Simulation summary

* CaAl2C2 in P-3m1: DFT-LDA bulk modulus B 139 GPa
* GaInSb2Te6 in Imm2: SevenNet-l3i5 (machine-learned potential) lowest optical-branch frequency at the BZ center (negative for an imaginary mode) -64.10 1/cm
* magnesium fluorotitanate (MgTiF6) in Fm-3m: SOGGA (remark: without LO-TO splitting) maximum zone-center phonon frequency (no LO-TO splitting) 670 1/cm
* NiCu2Al in P4/mmm: r2SCAN meta-GGA formation energy per atom -0.29 eV/atom
* fluorite-type PtGa2, uniaxial strain ε = +2% along [001]: r2SCAN meta-GGA lowest optical-branch frequency at the BZ center (negative for an imaginary mode) 160.5 1/cm, phonon-limited basal-plane resistivity at 300 K 11.47 μΩ-cm, phonon resistivity ρ_ph parallel to c at T = 300 K 10.44 μΩ-cm, electron-phonon coupling strength λ 0.704, electron mean free path λ (300 K) 7.863 nm; vs measured: unstrained PtGa2 (Fm-3m): resistivity 19.05 μΩ cm (single crystal, 293 K, four-probe)
* Ca2CuAl7 in P4mm: SG4 formation energy per atom -0.23 eV/atom
* Ru2Si3 in I4/mmm: rev-vdW-DF2 average volume per atom 13.1 Å^3/atom; vs measured: Ru2Si3 (P-4c2): volume 13.47 Å³/atom (diffraction)
* NiAl2 in Cmmm: GGA-PBEsol (remark: without LO-TO splitting) maximum zone-center phonon frequency (no LO-TO splitting) 403 1/cm
* GaAlInBP4 in Pm: WC (remark: doubtful: it includes the strain energy of another functional's geometry) E_mix (ref. GaAl2BP4 and GaIn2BP4, both Amm2) 11.59 meV atom⁻¹
* Fe3Co2Ni in P2/m: r2SCAN meta-GGA (remark: doubtful: it relaxed to a cell whose proportions differ from the given one's by over 8%) net magnetization 2.23 Bohr magnetons per atom
* Rb2AuCuTe2 in C2/m: rev-vdW-DF2 average volume per atom 38.5 Å^3/atom
* YNi4Sn in Cmmm: optB88-vdW (remark: doubtful: it includes the strain energy of another functional's geometry) formation energy per atom -0.41 eV/atom
* SbP5 in Cm: rev-vdW-DF2 (remark: without LO-TO splitting) maximum zone-center phonon frequency (no LO-TO splitting) 428 1/cm
* Ti2Se in P63/mmc: SevenNet-l3i5 (machine-learned potential) average volume per atom 17.6 Å^3/atom; vs measured: Ti2Se (Pnnm): volume 16.46 Å³/atom (diffraction)
* sinoite (disilicon dinitride oxide), ε_biax = -1.5% in the (010) plane: B3PW91 theoretical band gap 7.27 eV
* yttrium sesquioxide (Y2O3) in Pbcn: r2SCAN meta-GGA static dielectric constant κ 18.3; vs measured: Y2O3 (cubic, Ia-3): static permittivity 15
* BaSr3Au2O4I2 in Cm: r2SCAN meta-GGA harmonic average of the effective mass of holes over crystal directions 5.384 m_0, highest zone-center phonon frequency of the computed cell 590.0 1/cm, E_mix (ref. Ba2AuO2I and Sr2AuO2I, both R-3m) 5.507 meV atom⁻¹
* Zr4CuPd3Al4 in P2/m: optB88-vdW (remark: doubtful: it includes the strain energy of another functional's geometry) formation energy per atom -0.64 eV/atom
* Zr7NbPd2 in Amm2: GGA-PBEsol formation energy per atom -0.25 eV/atom
* SrCd3O4 in Pm-3m, lattice fixed to that of SrCa3O4: HSE06 hybrid DFT theoretical direct band gap 1.488 eV
* BaLuCuSe3 in Cmcm: HSE06 hybrid DFT (remark: without LO-TO splitting) maximum zone-center phonon frequency (no LO-TO splitting) 187 1/cm
* LiHg2AlSe4 in I-4, +1% biaxial strain in the (110) plane: r2SCAN meta-GGA (remark: doubtful) ⟨ε_∞⟩ 6.935, direction-averaged n(0) 2.633
* silicon(IV) sulfide (SiS2) in P3221, at p = 1.5 GPa: HISS average volume per atom 20.6 Å^3/atom; vs measured: SiS2 (I-42d) at ambient pressure: volume 21.34 Å³/atom (diffraction)
* TiN in P63/mmc, started as P63/mmc: r2SCAN meta-GGA ρ_0λ within the basal plane 9.583 10⁻¹⁶ Ω m², ρλ product along [001] 7.157 10⁻¹⁶ Ω m², total energy with respect to the NaCl-type structure 111.0 meV atom⁻¹
* HfTiSe2Te2 in P3m1: r²SCAN+rVV10 average volume per atom 26.5 Å^3/atom
* In2Al2NP3 in Pmm2, [010] axis strained by +3%, remaining dimensions unchanged: GFN1-xTB (tight binding) lowest optical-branch frequency at the BZ center (negative for an imaginary mode) 59.38 1/cm
* LiVCoAl in F-43m, ε_biax = -1.2% in the (001) plane: HSE06 hybrid DFT (remark: without LO-TO splitting) maximum zone-center phonon frequency (no LO-TO splitting) 556 1/cm
* Ga3BP3Sb in Amm2: GGA-PBEsol bulk modulus B 77 GPa
* Ca4AuCu in I422, ε_biax = +1% in the (001) plane: r2SCAN meta-GGA a 7.303 angstrom, length of lattice vector c 6.618 angstrom, mass density 3.960 g/cm3, mean nearest-neighbor separation 3.148 angstrom, d_min(Cu–first shell) 3.148 angstrom, distance from Cu to its farthest first-shell neighbor 3.309 angstrom
* NbCu2 in Immm: WC average volume per atom 13.6 Å^3/atom
* NbCuAl in P4/nmm: GGA-PBEsol ρ_0λ within the basal plane 9.085 10⁻¹⁶ Ω m², ρλ product along [001] 22.67 10⁻¹⁶ Ω m², ν_H 0.341, v_L (polycrystal) 5.510 km/s, polycrystalline transverse sound velocity 2.704 km/s, Debye temperature Θ_D from the average sound velocity 365.9 K
* Sr2PbSnO in P4/mmm: r2SCAN meta-GGA (remark: doubtful: the cell and its end members may not have kept one structure) E_mix (ref. Sr3SnO and Pb3SnO, both Pm-3m) -78.70 meV atom⁻¹